Within PBEsol, ZrPd (P4/nmm) (on the lattice of TaPd) is found to have a lowest optical phonon at the zone centre (negative if imaginary) of 141.5 cm⁻¹.
Within r2SCAN+D3(BJ), Al1 Mg2 O8 Sc3 (R3̄m, no. 166) is found to have a mean electronic relative permittivity of 3.549, a long-wavelength refractive index (mean over directions) of 1.884 and a birefringence (extraordinary less ordinary index) of -0.054.
ordered Ga₀.₄Al₀.₆P₀.₆As₀.₄ (R3m, no. 160) (+0.5% isotropic strain within the (0001) plane) was studied in GFN1-xTB (tight binding), where its volume equals 22 Å³ per atom.
Si (elemental silicon) (P2₁/m, no. 11) was studied in HSE06, where its theoretical smallest direct gap equals 0.828 eV. In the lab, Si (Fd-3m) shows a smallest direct gap of 3.38 eV (298 K, approximate, transition at zone centre, electromodulation reflectance).
CdZnTe2 (Pmm2) (-1% biaxial strain in the (001) plane) was studied in PBEsol (remark: without LO-TO splitting), where its highest zone-center phonon frequency equals 192 cm⁻¹.
Br5 Cl1 In1 Li2 Rb1 (P1, no. 1) was studied in PBEsol, where its bulk modulus equals 14 GPa.
Within PBEsol, CaPdZnGa2 (I-4m2) is found to have a formation energy of -0.5 eV per atom.
Within PET-OMat-S (machine-learned potential), Cs2 F5 Mo1 (P4/mmm, no. 123) (+1.5% biaxial strain in (001), no Poisson relaxation) (remark: not the ground state) is found to have a lowest optical phonon at the zone centre (negative if imaginary) of 30.97 cm⁻¹.
BaZn2BiP (F222) was studied in rev-vdW-DF2 (remark: doubtful: it includes the strain energy of another functional's geometry), where its energy of mixing from BaZn2Bi2 and BaZn2P2 in the I4/mmm structure equals 89.58 meV/atom.
O1 S1 Sb1 (I4/mmm, no. 139) (+2% [110] uniaxial strain) was studied in AM05, where its density of states within about 0.2 eV of the Fermi level equals 0.122 states/eV per atom, its energy relative to the unstrained cell equals 4.096 meV/atom and its uniaxial stress, positive in tension equals 3.487 GPa.
Sr2MgH6 (P-3m1) was studied in HSE06, where its formation energy equals -0.5 eV per atom.
ordered AlAs₀.₈Sb₀.₂ (Imm2, no. 44) was studied in r2SCAN (remark: doubtful: two programs disagree under PBEsol), where its volume equals 24 Å³ per atom.
alpha-PbO2-type germanium(IV) oxide (Pbcn, no. 60) (-0.75% isotropic strain within the (001) plane) was studied in HSEsol, where its theoretical smallest direct gap equals 4.024 eV. Experimentally, unstrained GeO2 (rutile, P42/mnm) has a band gap of 4.6 eV.
D019 Fe₃Sn (sheared by +5.4% between the [112̄0] and [0001] axes) was studied in PBEsol+SOC, where its density of states within about 0.2 eV of the Fermi level equals 0.666 states/eV per atom, its largest spin moment on one atom equals 2.370 μB and its largest orbital moment on one atom, in size equals 0.073 μB. Measurements on unstrained Fe3Sn (P63/mmc) find an ordered moment of 2.27 μB (single crystal, for Fe, 2 K, SQUID saturation magnetisation per Fe).
Within r2SCAN, Ba4 Lu1 O10 Y3 (Cm, no. 8) is found to have a mean electron effective mass of 0.54 electron masses.
In1 Ni6 Sc3 Zn2 (Immm, no. 71) was studied in PBEsol, where its shear modulus (Hill average) equals 47.67 GPa, its Young's modulus (Hill average) equals 128.3 GPa, its highest zone-centre vibration of the computed cell equals 278.0 cm⁻¹, its energy of mixing from ScNi2In and ScNi2Zn in the Fm-3m structure equals 9.146 meV/atom, its Poisson's ratio (Hill average) equals 0.345 and its longitudinal speed of sound in a polycrystal equals 5.225 km/s.